{"compound": "WMo₂", "space_group": "Fmmm", "system": "at the lattice parameters of NbMo₂", "method": "DFT (r2SCAN)", "average distance from each atom to its closest neighbor [Å]": 2.758, "average distance from the W site to its 8 nearest neighbors [Å]": 2.769}
{"compound": "Sr₂RuAlO₆", "space_group": "Fm-3m", "system": "+0.5% (001) biaxial strain", "method": "HSE12s", "remark": "not the ground state", "calculated E_g [eV]": 2.35}
{"compound": "ZrTi3Si4", "space_group": "Cm", "system": "+1% uniaxial strain along [100]", "method": "DFT (PBEsol)", "remark": "without LO-TO splitting", "ω_max(Γ) [1/cm]": 469}
{"compound": "Zr2SSe3", "space_group": "P1", "method": "r²SCAN+D3(BJ)", "cell volume per atom [Å³/atom]": 24.9}
{"compound": "PdCu2", "space_group": "I4/mmm", "method": "optB88-vdW", "cell volume per atom [Å³/atom]": 13.1}
{"compound": "CsLuScF₇", "space_group": "Amm2", "method": "SOGGA", "ΔH_f [eV atom⁻¹]": -3.75}
{"compound": "In₃SiCN₃", "space_group": "Pm", "method": "PBEsol on HSE06 bands + SOC", "isotropic average of the electron mobility at T = 300 K [cm² V⁻¹ s⁻¹]": 1119, "hole mobility at 300 K averaged over x, y and z [cm² V⁻¹ s⁻¹]": 103.5}
{"compound": "AuInPd", "space_group": "R-3m", "method": "DFT (r2SCAN)", "remark": "doubtful: the cell is unstable against strain in DFT", "elastic stiffness constant C11 [GPa]": 89.21, "elastic stiffness constant C12 [GPa]": 156.7, "elastic stiffness constant C13 [GPa]": 92.92, "elastic stiffness constant C33 [GPa]": 142.9, "elastic stiffness constant C44 [GPa]": -30.67}
{"compound": "AuNCO", "space_group": "Cmcm", "system": "on the lattice of AgNCO", "method": "HSE06+D3(BJ)", "remark": "without LO-TO splitting", "ω_max(Γ) [1/cm]": 2234}
{"compound": "FeTaO₄", "space_group": "I-4m2", "system": "-2.4% (001) biaxial strain", "experiment": "unstrained FeTaO4 (P42/mnm): ordered moment 2.96 μB (for Fe, 77 K)", "method": "DFT (PBEsol)", "remark": "doubtful: the result may have an error that comes from the set-up or the analysis", "largest atomic spin magnetic moment [μB]": 3.565}
{"compound": "ZrO2", "space_group": "P42/nmc", "system": "at 15 GPa", "experiment": "ZrO2 (P42/nmc) at ambient pressure: volume 11.16 Å³/atom (diffraction)", "method": "rigid-ion Morse (force field)", "remark": "doubtful", "cell volume per atom [Å³/atom]": 10.5}
{"compound": "HfNb₂O₇", "space_group": "Pa-3", "system": "external pressure of 2 GPa", "method": "hybrid DFT (HSE06)", "calculated lowest direct bandgap [eV]": 5.385}
{"compound": "Ca₂Zn₂OSe₂F₂", "space_group": "I4/mmm", "method": "DFT-LDA", "remark": "doubtful", "hole effective mass (harmonic mean over directions) [m0]": 1.028}
{"compound": "Au4In2Sn3BiSb2", "space_group": "I-42m", "method": "DFT-LDA", "remark": "doubtful: it includes the strain energy of another functional's geometry", "mixing energy relative to Au₂InSn₂Sb and Au₂InBi₂Sb in the P-4m2 structure [meV atom⁻¹]": -1.775}
{"compound": "MgZn₂O₃", "space_group": "P3m1", "system": "+3% equibiaxial strain in (0001), other strain components zero", "method": "DFT (r2SCAN)", "average distance from each atom to its closest neighbor [Å]": 2.001, "minimum first-shell distance around Zn [Å]": 2.001, "maximum first-shell bond length around zinc [Å]": 2.025}
{"compound": "TiFeTe", "space_group": "F-43m", "method": "DFT (r2SCAN)", "cell volume per atom [Å³/atom]": 16.6}
{"compound": "Mg₃SnSe₄", "space_group": "I-42m", "method": "DFT (r2SCAN)", "ΔH_f [eV atom⁻¹]": -1.09}
{"compound": "Cs₃Au₂I", "space_group": "P4/mmm", "method": "DFT (PBEsol)", "hole effective mass (harmonic mean over directions) [m0]": 0.310, "Hill shear modulus [GPa]": 8.23, "Young's modulus E in the Hill approximation [GPa]": 20.61, "elastic stiffness constant C11 [GPa]": 24.49, "elastic stiffness constant C12 [GPa]": 8.86}
{"compound": "ordered Na₂AgBr₀.₅Cl₂.₅", "space_group": "Cmmm", "method": "mBEEF", "effective mass of electrons [m0]": 0.41}
{"compound": "Hf₆N₂O", "space_group": "P-31m", "method": "r²SCAN+rVV10", "cell volume per atom [Å³/atom]": 15.2}
{"compound": "ordered Ba₀.₅Sr₀.₅CaGe", "space_group": "Pmn2₁", "method": "DFT (PBEsol)", "cell volume per atom [Å³/atom]": 30.9}
{"compound": "Cs5CuAs2", "space_group": "R-3m", "method": "DFT-LDA", "cell volume per atom [Å³/atom]": 35.1}
{"compound": "BaSrZnSeO₆", "space_group": "F-43m", "method": "MACE-MPA-0+D3(BJ) (machine-learned potential)", "ΔH_f [eV atom⁻¹]": -2.01}
{"compound": "CuAsS", "space_group": "Pmn2₁", "experiment": "CuAsS (Pnma): volume 19.35 Å³/atom (298 K, diffraction)", "method": "SevenNet-l3i5 (machine-learned potential)", "cell volume per atom [Å³/atom]": 17.6}
{"compound": "Ca₂Sc₂O₅", "space_group": "P4/mmm", "method": "DFT (r2SCAN)", "calculated E_g [eV]": 2.81}
{"compound": "C₂BiO₃", "space_group": "C2/m", "system": "-2.4% equibiaxial strain in (100), other strain components zero", "method": "r²SCAN+D3(BJ)", "strain energy [meV atom⁻¹]": 9.781, "average in-plane stress (tensile positive) [GPa]": -4.976}
{"compound": "Zr₃S₂Se₄", "space_group": "R3", "system": "-2% [0001] uniaxial strain", "method": "PET-OMat-S+D3(BJ) (machine-learned potential)", "lowest optical phonon frequency at Γ (imaginary shown as negative) [1/cm]": 70.43}
{"compound": "SnIn₂S₂Te₂", "space_group": "R3m", "method": "optB88-vdW", "ΔH_f [eV atom⁻¹]": -0.45}
{"compound": "BeZnSTe", "space_group": "R3m", "system": "+0.8% [0001] uniaxial strain", "method": "DFT (r2SCAN)", "calculated lowest direct bandgap [eV]": 1.370}
{"compound": "Tl₃BO₃", "space_group": "P6₃/m", "method": "DFT (PBEsol)", "ΔH_f [eV atom⁻¹]": -1.33}
{"compound": "ordered Hg₀.₇₅Zn₀.₂₅Se", "space_group": "I-42m", "method": "DFT-LDA", "Hill shear modulus [GPa]": 18.01, "Young's modulus E in the Hill approximation [GPa]": 49.14, "elastic stiffness constant C11 [GPa]": 73.90, "elastic stiffness constant C12 [GPa]": 53.67, "elastic stiffness constant C13 [GPa]": 53.62, "elastic stiffness constant C33 [GPa]": 73.45}
{"compound": "SnZn₃Se₂STe", "space_group": "Cm", "method": "PBEsol+D3", "calculated E_g [eV]": 0.73}